{"compound": "NiSnO2Cl2", "system": "2D sheet, uniaxial strain of -0.75% parallel to the shortest primitive vector", "method": "rSCAN", "remark": "doubtful", "ionization potential [eV]": 4.70}
{"compound": "trigonal InGaAlP3", "space_group": "P3m1", "method": "PBE0", "theoretical smallest direct gap [eV]": 2.362}
{"compound": "tetragonal Ba2ZrSnO6", "space_group": "P4/mmm", "system": "+3% strain along [001], no Poisson relaxation", "method": "HSE06@PBE", "theoretical band gap [eV]": 3.51, "observed": "unstrained BaZr0.5Sn0.5O3 (alloy, Pm-3m): band gap 4.2 eV (UV-vis diffuse reflectance at room temperature)"}
{"compound": "cubic SrCaMn2O6", "space_group": "Fm-3m", "method": "DFT (PBEsol)", "remark": "not the ground state", "energy of formation [eV per atom]": -2.34}
{"compound": "hexagonal AlB5N6", "space_group": "P-62m", "system": "+4.5% (0001) biaxial strain, out-of-plane dimension fixed", "method": "PBE+D3(BJ)", "energy relative to the unstrained cell [meV/atom]": 104.0, "mean in-plane stress, positive in tension [GPa]": 36.01}
{"compound": "HfZrGe2O8", "space_group": "I-4m2", "method": "DFT-LDA", "remark": "doubtful: it includes the strain energy of another functional's geometry", "energy of formation [eV per atom]": -2.95}
{"compound": "TaIrTe4", "space_group": "Pmn21", "method": "r2SCAN+D3(BJ)", "energy of formation [eV per atom]": -0.42}
{"compound": "hexagonal NbTi2MoS8", "space_group": "P-6m2", "method": "GFN1-xTB (tight binding)", "density of states within about 0.4 eV of the Fermi level [states/eV per atom]": 0.638}
{"compound": "monoclinic InGa2AlP4", "space_group": "Cm", "method": "LAK", "theoretical band gap [eV]": 2.04}
{"compound": "monoclinic HfSi3O8", "space_group": "P2", "system": "ε_biax = +0.75% in the (001) plane", "method": "DFT-LDA", "mean electron mass [electron masses]": 0.87}
{"compound": "monoclinic In6PNAs2Sb2", "space_group": "Cm", "system": "shear strain of +2.4% between the [100] and [010] directions", "method": "DFT (PBEsol)", "energy relative to the unstrained cell [meV/atom]": 1.555, "shear stress [GPa]": 0.772}
{"compound": "ferrite (iron)", "system": "ε_biax = -1% in the (001) plane", "method": "PET-OMat-S (machine-learned potential)", "energy relative to the unstrained cell [meV/atom]": 1.503, "mean in-plane stress, positive in tension [GPa]": -2.166}
{"compound": "monoclinic Mn3CoP4O16", "space_group": "Pm", "method": "PBE+U", "largest spin moment on one atom [μB]": 3.890}
{"compound": "rhombohedral LiCu3O2", "space_group": "R-3m", "method": "DFT (PBEsol)", "elastic constant C13 [GPa]": 83.75, "elastic constant C33 [GPa]": 112.8, "elastic constant C44 [GPa]": 9.53, "Poisson's ratio (Hill average)": 0.456, "longitudinal speed of sound in a polycrystal [km/s]": 4.586, "transverse speed of sound in a polycrystal [km/s]": 1.299}
{"compound": "TaSe2", "system": "sheet", "method": "DFT (PBE)", "mean distance to the nearest neighbour [Å]": 2.614, "height between the outermost atoms [Å]": 3.354, "lattice constant a [Å]": 3.473, "mean distance from the Ta site to its 6 nearest neighbours [Å]": 2.614}
{"compound": "trigonal TiSiC2", "space_group": "P3m1", "system": "+2% (0001) biaxial strain, out-of-plane dimension fixed", "method": "PET-OMat-S (machine-learned potential)", "lowest optical phonon at the zone centre (negative if imaginary) [cm⁻¹]": 195.0}
{"compound": "tetragonal ZrHfO4", "space_group": "P-4m2", "method": "DFT (PBE)", "volume [Å³ per atom]": 11.4}
{"compound": "rhombohedral Cd3ZnSeTe3", "space_group": "R3m", "system": "under 1.5 GPa pressure", "method": "DFT-LDA", "hole mass (harmonic mean over directions) [m_e]": 0.163}
{"compound": "H-lanthanum borate", "method": "DFT (PBE)", "density [g/cm³]": 5.009, "mean distance to the nearest neighbour [Å]": 1.587, "lattice constant a [Å]": 4.189, "lattice constant b [Å]": 5.129, "lattice constant c [Å]": 6.429, "β of the conventional cell [°]": 108.4, "observed": "density 5.12 g/cm³ (high-temperature monoclinic, X-ray density), a = 6.348, b = 5.084, c = 4.186 Å (diffraction, on the paper's own axes)"}
{"compound": "MgHg2O3", "space_group": "Cmc21", "method": "MACE-MPA-0 (machine-learned potential)", "bulk modulus [GPa]": 97}
{"compound": "MgZnO2", "space_group": "P4/mmm", "system": "+0.75% biaxial strain in the (001) plane", "method": "DFT (PBEsol)", "volume [Å³ per atom]": 9.6}
{"compound": "14H-SiC", "space_group": "P3m1", "method": "DFT (PBE)", "lattice constant a [Å]": 3.094, "lattice constant c [Å]": 35.41, "density [g/cm³]": 3.175, "mean distance to the nearest neighbour [Å]": 1.894, "shortest distance from Si to another atom [Å]": 1.894, "observed": "a = 3.08, c = 35.277 Å (diffraction); SiC (2H wurtzite, P63mc): density 3.2 g/cm³ (single crystal, X-ray density, X-ray diffraction)"}
{"compound": "monoclinic zirconium tetrachloride", "space_group": "C2/c", "method": "optB88-vdW", "theoretical band gap [eV]": 3.31}
{"compound": "orthorhombic CdGeCS", "space_group": "Pmm2", "system": "cell parameters taken from ZnGeCS", "method": "HSE06+D3(BJ)", "theoretical smallest direct gap [eV]": 1.160}